Formula; Symmetry; Case; measured; Method; Remark; Result
gallium aluminum oxide (GaAlO3); Cm; -; GaAlO3 (alloy, R-3c): band gap = 6.45 eV (film, XPS energy-loss onset); PBE0@PBE; -; theoretical band gap 5.50 eV
Sm-Y-Au-Bi compound SmYAu2Bi4; P4mm; -; -; DFT-PBEsol; -; net moment 0.70 μB per atom
sodium beryllium sulfide (Na2Be3S4); P-6m2; -; -; DFT-PBEsol; -; mean electron mass 0.56 electron masses
TiCo2Ni; P4/mmm; -1.6% biaxial strain in the (100) plane; -; MACE-MPA-0 (machine-learned potential); -; volume 11.6 Å³ per atom
Al4Sb3P; Amm2; Ima2 order; -; DFT-PBE; doubtful: it includes the strain energy of another functional's geometry; energy relative to the P-43m order 9.115 meV/atom
CdCl2-type nickel chloride; -; +2% biaxial strain in the (0001) plane, other dimensions held; unstrained NiCl2 (R-3m): ordered moment = 2.11 μB (for Ni); DFT (LDA); -; "largest spin moment on one atom 1.414 μB; energy relative to the unstrained cell 6.456 meV/atom; mean in-plane stress, positive in tension 2.771 GPa"
ScCdInO4; R3m; -; -; DFT-PBEsol; -; bulk modulus 146 GPa
Cs2SnGeI6; P4/mmm; -; Cs2SnGeI6 (alloy, R3m): band gap = 1.5 eV (film, optical absorption); DFT-PBEsol; -; theoretical band gap 0.00 eV
HfSi4C5; R3m; -; -; PET-MAD-S 1.6 (machine-learned potential); -; volume 11.4 Å³ per atom
Cd-Cu compound CdCu5; P6/mmm; -; -; DFT-PBE; -; volume 14.4 Å³ per atom
rubidium hydroxide; Cmcm; -; -; DFT (r2SCAN); -; mean electron mass 0.45 electron masses
Na2H6SnSe6; -; sheet; -; PBE+D3(BJ); -; hole mass (harmonic mean over directions) 1.810 m_e